| Compound | Space group | Case | Theory | Atomic volume [Å³ per atom] | observed |
|---|---|---|---|---|---|
| Ni₂Te | R3̄m | - | DFT-r2SCAN | 18.2 | - |
| InGePN₄ | I4̄ | - | DFT-r2SCAN | 12.4 | - |
| BaAgZnSb₂ | P4/nmm | - | DFT-r2SCAN | 27.9 | - |
| NaLiHgO2 | P4/nmm | - | DFT-r2SCAN | 14.6 | - |
| Fe₇Co₈Sb | Pm3̄m | - | DFT-r2SCAN | 12.0 | - |
| SrMg2Bi2 | P-3m1 | - | DFT-PBE | 32.7 | - |
| HfNTe | P4/nmm | - | r2SCAN+rVV10 | 21.6 | - |
| ReO₃ | Pmmm | - | DFT-r2SCAN | 13.8 | ReO3 (Pm-3m): volume 13.02 Å³/atom (diffraction) |
| SrHgSn | P6₃mc | - | DFT-PBE | 29.9 | - |
| NpOsPt | Cm | - | DFT-PBE | 18.4 | - |
| TbPdGe₂ | Immm | - | DFT-r2SCAN | 19.3 | - |
| Be₃BC | Cmcm | spin polarization neglected | DFT-r2SCAN | 7.2 | - |
| Ba3V2S8 | R-3m | - | DFT-PBE | 26.6 | - |
| RbPt4Ge2 | R-3m | - | DFT-r2SCAN | 20.9 | - |
| V5O4(PO4)2 | P-1 | - | r2SCAN+rVV10 | 10.1 | - |
| NbVMoO8 | P1 | - | r2SCAN+U | 13.5 | - |